Simulation summary

orthorhombic Br1 Cl1 F1 H3 Si1 [Pnma, #62]; DD-RSH-CAM; calculated smallest valence-to-conduction band gap at the same k-point 6.157 eV
SnTe [Pnma], +2.4% biaxial strain in the (100) plane; LAK; calculated smallest valence-to-conduction band gap at the same k-point 0.933 eV; vs measured: unstrained SnTe (Fm-3m): band gap 0.3 eV (0 K)
tetragonal Ag1 Br7 Rb2 [I4/mmm, #139]; HSE06; calculated smallest valence-to-conduction band gap at the same k-point 1.286 eV; directionally averaged hole effective mass (harmonic mean) 0.557 mₑ
cubic F1 Na3 Te1 [Pm-3m, #221], (001) in-plane biaxial strain of +1.5%; HSE06; calculated smallest valence-to-conduction band gap at the same k-point 3.194 eV; directionally averaged hole effective mass (harmonic mean) 0.756 mₑ; strain energy per atom 1.818 meV per atom; average in-plane stress (tensile positive) 0.947 GPa
trigonal Ag2 Ba1 Mg1 Nb2 O8 [P-3, #147]; r2SCAN; calculated smallest valence-to-conduction band gap at the same k-point 3.311 eV
trigonal ordered In₀.₂₅Ga₀.₂₅Al₀.₅N [P3m1, #156]; HSE03; calculated smallest valence-to-conduction band gap at the same k-point 2.111 eV
Zn8S5Se2Te [P3m1], -0.75% biaxial strain in the (0001) plane; HSE06; calculated smallest valence-to-conduction band gap at the same k-point 1.129 eV; median optical excitation energy 6.771 eV
orthorhombic Cs3 Nb1 O4 [Imm2, #44]; LAK; calculated smallest valence-to-conduction band gap at the same k-point 3.838 eV
monoclinic Ge2 I6 Sr1 [C2/m, #12], (001) in-plane biaxial strain of +2%; LDA; calculated smallest valence-to-conduction band gap at the same k-point 2.294 eV
monoclinic Al2 O7 Ti2 [C2/c, #15], uniaxial strain ε = +2.25% along [001]; HSE06; calculated smallest valence-to-conduction band gap at the same k-point 5.548 eV
rhombohedral Ba2 I1 K1 O6 [R-3, #148]; HLE16 (remark: doubtful: the cell's symmetry or starting geometry may have kept it from a lower structure); calculated smallest valence-to-conduction band gap at the same k-point 3.647 eV
rhombohedral Hg1 N3 O6 Tl1 [R3, #146]; PBEsol; calculated smallest valence-to-conduction band gap at the same k-point 1.792 eV
GeO2 [Fm-3m]; HSE06+D3(BJ); calculated smallest valence-to-conduction band gap at the same k-point 3.113 eV; vs measured: GeO2 (rutile, P42/mnm): band gap 4.68 eV (10 K, optical absorption)
Sc2H2ClBr3 [P3m1]; sX-LDA; calculated smallest valence-to-conduction band gap at the same k-point 3.666 eV
trigonal ordered In₀.₅Al₀.₅As [P3m1, #156]; evGW0@PBEsol; calculated smallest valence-to-conduction band gap at the same k-point 1.102 eV
tetragonal I1 La2 O4 Yb1 [P4/mmm, #123], (001) in-plane biaxial strain of +2%; EV93 (remark: 4f levels left out); calculated smallest valence-to-conduction band gap at the same k-point 3.350 eV
monoclinic ZrSe₃ (zirconium triselenide) [P2₁/m, #11], +3% (001) biaxial strain, out-of-plane dimension fixed; HSE03; calculated smallest valence-to-conduction band gap at the same k-point 1.396 eV
triclinic C₁₀H₁₈Br₂N₄S₂Sn [P-1, #2], [010] axis strained by +2.4%, remaining dimensions unchanged; HISS (remark: doubtful: the cells may differ in a second way, such as a distortion that only some of them made, so their differences needn't come from the stated change); calculated smallest valence-to-conduction band gap at the same k-point 5.002 eV; directionally averaged hole effective mass (harmonic mean) 2.906 mₑ
urea phase I (CH₄N₂O), under 4 GPa pressure; rVV10; calculated smallest valence-to-conduction band gap at the same k-point 4.874 eV; vs measured: CH4N2O (P-421m) at ambient pressure: optical gap 6.18 eV (optical data)
tetragonal ordered AlAs₀.₈P₀.₂ [I-4, #82]; r2SCAN; calculated smallest valence-to-conduction band gap at the same k-point 2.251 eV
orthorhombic ordered TiCl₁.₅Br₁.₅ [Amm2, #38], (010) in-plane biaxial strain of +3%; rSCAN; calculated smallest valence-to-conduction band gap at the same k-point 0.446 eV
trigonal Pb2 Sr1 Te3 [P-3m1, #164]; HSE06; calculated smallest valence-to-conduction band gap at the same k-point 1.718 eV; directionally averaged hole effective mass (harmonic mean) 0.264 mₑ
HfZrPtS6 [P3m1], on the lattice of HfTiPtS6; HSE06+D3(BJ); calculated smallest valence-to-conduction band gap at the same k-point 2.020 eV
orthorhombic ordered Cd₀.₅Zn₀.₅SnO₂ [Imm2, #44]; PBEsol+D3(BJ); calculated smallest valence-to-conduction band gap at the same k-point 1.067 eV